{"formula": "Cu2InAlS4 (101)", "sg": "I-4, no. 82", "case": "Cu termination above S, from the bulk band edges", "xc": "DFT (r2SCAN)", "valence band maximum below the vacuum level [eV]": 5.39}
{"formula": "tetragonal PdS", "case": "substitutional P on the S site, in the growth regime where the defect forms most readily", "xc": "r²SCAN with HSE06 band edges", "defect formation enthalpy with the Fermi energy at midgap [eV]": 0.85}
{"formula": "Rb4CaBr6 (11-20)", "sg": "R-3c, no. 167", "case": "2 Rb termination above 2 Br, from the bulk band edges", "xc": "r²SCAN+rVV10", "E_vac − E_CBM [eV]": 1.18}
{"formula": "HfCuSi (100)", "sg": "Pnma, no. 62", "case": "Hf termination above Hf and, on the other side, Cu termination above Si", "xc": "DFT (r2SCAN)", "mean specific surface energy [J m⁻²]": 2.26, "tensile surface stress averaged over both faces and all in-plane directions [N/m]": 1.7}
{"formula": "Gd2Si2O7", "sg": "Pnma, no. 62", "xc": "DFT (r2SCAN)", "magnetic moment per atom [μB/atom]": 0.00}
{"formula": "SrV2O6 (010)", "sg": "Pnma, no. 62", "case": "SrV2O6 termination above SrV2O6, from the bulk band edges", "xc": "hybrid DFT (HSE06)", "E_vac − E_CBM [eV]": 3.60}
{"formula": "Pt3Si", "sg": "Pnma", "case": "(011) surface, ending in Pt over PtSi", "xc": "DFT (r2SCAN)", "work function φ [eV]": 5.37}
{"formula": "CaMn(BO3)2 (10-14)", "sg": "R-3, no. 148", "case": "O termination above O and B", "xc": "r²SCAN+U", "calculated surface gap [eV]": 1.06}
{"formula": "Pb2ZrTiO6", "sg": "P4mm, no. 99", "case": "interstitial H atom, in the growth regime where the defect forms most readily", "xc": "r²SCAN with HSE06 band edges", "defect formation enthalpy with the Fermi energy at midgap [eV]": 0.49}
{"formula": "LaYCu2O2Te2", "sg": "P4mm", "case": "neutral O vacancy, O-rich", "xc": "DFT (r2SCAN)", "energy of formation with atoms fixed at their unrelaxed positions [eV]": 6.75, "variation of the total magnetic moment [μB]": 0.0}
{"formula": "Ca4P6O19", "sg": "P-1, no. 2", "case": "O-site vacancy, 2i site at (0.18, 0.97, 0.44)", "xc": "r²SCAN with HSE06 band edges", "remark": "further charges may be stable", "number of unpaired electrons in the +2 charge state": 0.00, "number of unpaired electrons in the +1 charge state": 1, "number of unpaired electrons in the 0 charge state": 0.00}
{"formula": "Ca3Ru2O7", "sg": "Cmc21, no. 36", "xc": "DFT (r2SCAN)", "Ru atomic magnetic moment μ(Ru) [μB]": 1.13, "lab value": "ordered moment 1.8 μB (orthorhombic double-layered perovskite, AF-b phase, single crystal, for Ru, 3.5 K, magnetic neutron diffraction)"}
{"formula": "C4H8CdO6", "sg": "P21/c, no. 14", "xc": "r²SCAN+rVV10", "rigid-layer exfoliation energy [meV Å⁻²]": 36.2, "d_interlayer (bulk) [Å]": 7.34, "shortest interlayer contact distance d_min [Å]": 1.67}
{"formula": "InGa3O6", "sg": "P-1, no. 2", "case": "substitutional F on the O site, 2i site at (0.24, 0.32, 0.4)", "xc": "r²SCAN with HSE06 band edges", "E(+1/0) - E_VBM [eV]": 3.73, "E_CBM - E(+1/0) [eV]": 0.03}
{"formula": "HfZrO4", "sg": "Pc", "case": "Ta on Hf's site next to a vacancy of O, an ordered alloy", "xc": "DFT (r2SCAN)", "metastable E(+3/+2) - E_VBM [eV]": 2.82, "metastable E(+2/+1) - E_VBM [eV]": 2.70, "metastable E(-3/-4) - E_VBM [eV]": 4.67}
{"formula": "CaHfS3", "sg": "Pnma", "case": "interstitial Ca", "xc": "hybrid DFT (HSE06)", "remark": "further charges may be stable", "E(+2/+1) - E_VBM [eV]": 2.32, "E_CBM - E(+2/+1) [eV]": 0.02, "E(+1/0) - E_VBM [eV]": 2.34, "E_CBM - E(+1/0) [eV]": 0.00}
{"formula": "SrAu2S2", "sg": "I41/amd", "case": "S vacancy", "xc": "r²SCAN+rVV10 with HSE06 band edges", "number of unpaired electrons in the +2 charge state": 0.00, "number of unpaired electrons in the +1 charge state": 1, "number of unpaired electrons in the 0 charge state": 0.00, "number of unpaired electrons in the -2 charge state": 0.00}
{"formula": "Ca2NiRuO6", "sg": "C2/m", "case": "(20-1) surface, ending in half a plane of O over half a plane of Ru, half a plane of O and Ca", "xc": "DFT (r2SCAN)", "filled surface-state level above Ev [eV]": 0.11, "mean of the two principal surface stresses (tension positive) [N/m]": -1.1}
{"formula": "ZnAlPSe", "sg": "R3m, no. 160", "case": "Al-site vacancy, in the growth regime where the defect forms most readily", "xc": "r²SCAN with HSE06 band edges", "remark": "further charges may be stable", "formation energy in the +3 charge state with the Fermi level at the valence band maximum [eV]": 1.61, "formation energy in the +2 charge state with the Fermi level at the valence band maximum [eV]": 2.09, "formation energy in the +1 charge state with the Fermi level at the valence band maximum [eV]": 3.04, "formation energy in the 0 charge state with the Fermi level at the valence band maximum [eV]": 4.49, "formation energy in the -1 charge state with the Fermi level at the valence band maximum [eV]": 4.91, "formation energy in the -2 charge state with the Fermi level at the valence band maximum [eV]": 6.29}
{"formula": "SrCa2O3", "sg": "P-3m1, no. 164", "case": "O self-interstitial, in the growth regime where the defect forms most readily", "xc": "r²SCAN with HSE06 band edges", "defect formation enthalpy with the Fermi energy at midgap [eV]": 2.15}
{"formula": "Te2O3F2", "sg": "P-1, no. 2", "case": "antisite F on the O sublattice, 2i site at (0.14, 0.68, 0.07)", "xc": "r²SCAN+rVV10 with HSE06 band edges", "remark": "further charges may be stable", "E(+1/-1) - E_VBM [eV]": 3.38, "E_CBM - E(+1/-1) [eV]": 1.28}
{"formula": "BaRuO4 (011)", "sg": "P21/c, no. 14", "case": "O termination above O and BaRu, from the bulk band edges", "xc": "DFT (r2SCAN)", "valence band maximum below the vacuum level [eV]": 5.26}
{"formula": "Hf2AlC MAX phase", "sg": "P63/mmc", "case": "neutral C vacancy, C-rich", "xc": "DFT (r2SCAN)", "defect formation energy [eV]": 3.58}
{"formula": "SnP2O3Cl8 (010)", "sg": "P-1, no. 2", "case": "Cl termination above Cl, Cl and Cl, from the bulk band edges", "xc": "r²SCAN+rVV10", "E_vac − E_CBM [eV]": 3.85}
{"formula": "Sr2Pt2Cd", "sg": "Immm", "case": "(001) surface, ending in Sr over Pt2Cd", "xc": "DFT (r2SCAN)", "work function φ [eV]": 2.26}
{"formula": "NaRhZrO4", "sg": "Imma, no. 74", "case": "Na-site vacancy", "xc": "hybrid DFT (HSE06)", "remark": "further charges may be stable", "E(0/-1) - E_VBM [eV]": 0.34, "E_CBM - E(0/-1) [eV]": 2.74}
{"formula": "NbCrAlC", "sg": "P63/mmc", "case": "random alloy", "xc": "DFT (r2SCAN)", "mixing enthalpy [meV atom⁻¹]": 65.6, "alloy interaction parameter [eV per shared site]": 0.525, "volumetric mass density [g/cm³]": 5.79, "excess volume over the linear Vegard interpolation between end members [%]": 2.7}
{"formula": "monoclinic HfO2", "case": "pair made of substitutional S on the O site and substitutional Zr on the Hf site", "xc": "hybrid DFT (HSE06)", "association energy (isolated defects minus complex) for EF = Ev + Eg/2 [eV]": 0.04, "association energy (isolated defects minus complex) for n-type limit, EF = Ec [eV]": 0.21, "association energy (isolated defects minus complex) for neutral pair from neutral constituents [eV]": 0.04}
{"formula": "LiGaSi2O6 clinopyroxene", "sg": "C2/c, no. 15", "case": "Ga-site vacancy", "xc": "r²SCAN with HSE06 band edges", "remark": "The perfect crystal gains by a distortion that a defect or a carrier set off in another calculation, so it is probably unstable at 0 K, and these numbers are for the undistorted form", "E(-2/-3) - E_VBM [eV]": 3.58, "E_CBM - E(-2/-3) [eV]": 2.94}
{"formula": "Cu(C4H4N2)(SCN)", "sg": "P21", "case": "Si on N's site, site 2a at 0.23 0.88 0.29", "xc": "DD-RSH-CAM", "E(+1/0) - E_VBM [eV]": 0.88, "E_CBM - E(+1/0) [eV]": 3.25, "E(0/-1) - E_VBM [eV]": 1.88, "E_CBM - E(0/-1) [eV]": 2.25}
{"formula": "Li3AlF6", "sg": "Pna21, no. 33", "case": "small electron polaron", "xc": "DFT (r2SCAN)", "self-trapping energy EST [eV]": 0.70, "trap level below the conduction band edge [eV]": 4.47, "lattice distortion energy [eV]": 3.77}
{"formula": "α-quartz SiO2", "case": "pair made of substitutional Al on the Si site and an interstitial Na atom", "xc": "hybrid DFT (HSE06)", "remark": "shallow levels aren't counted", "most positive stable charge state [e]": 1}